DFT results

Formula	Symmetry	System	Method	Remark	Result	measured
rhombohedral Al₇Tl	R-3m, #166	-	PET-MAD-S 1.6 (machine-learned potential)	-	ΔH_f 0.1 eV per atom	-
monoclinic magnesium zirconate	Cm, #8	(001) biaxial strain, ε = -1.2%	DFT (PBE)	doubtful	electron effective mass 1.63 m₀	-
Li2NbVO6	R3	-	DFT (PBEsol)	doubtful	electron effective mass 3.35 m₀	-
trigonal SnSi₇C₈	P3m1, #156	-	r2SCAN meta-GGA	-	electron effective mass 0.39 m₀	-
D022 NbPd3	I4/mmm	+2.4% biaxial strain in the (100) plane	PET-OMat-S (machine-learned potential)	-	volume per atom 16 Å3/atom	unstrained NbPd3 (I4/mmm): volume 14.90 Å³/atom (diffraction)
monoclinic Nb₄TaN₅	Cm, #8	-	r2SCAN meta-GGA	-	theoretical bandgap energy 0.0 eV	-
rhombohedral MgCdC₂S₆	R-3, #148	-	DFT (PBE)	-	volume per atom 20 Å3/atom	-
hexagonal Al₃Ti₃C₅	P6₃/mmc, #194	(0001) biaxial strain, ε = +2%	r2SCAN meta-GGA	-	volume per atom 11 Å3/atom	-
RbCl	Pm-3m	-	HSE06@PBE	-	theoretical bandgap energy 6.4 eV	RbCl (Fm-3m): band gap 8.5 eV
h-boron nitride	-	(0001) biaxial strain, ε = +1.5%	GW (G0W0@PBE)	-	theoretical direct band gap 4.744 eV	BN (hexagonal layered, P63/mmc): smallest direct gap 6.36 eV (film, 300 K, photocurrent excitation spectroscopy)
tetragonal NiRu₅Ta₂Ti₂	P4mm, #99	-	PET-OMat-S (machine-learned potential)	-	C44 85.15 GPa; Voigt-Reuss-Hill Poisson ratio ν_VRH 0.314; longitudinal wave velocity of the polycrystalline aggregate 5.446 km/s; v_t (polycrystal) 2.836 km/s; Debye characteristic temperature from elastic data 384.9 K	-
rhombohedral TaLi₂SbO₆	R3, #146	at 12 GPa	DFT (PBE)	-	theoretical direct band gap 3.657 eV	-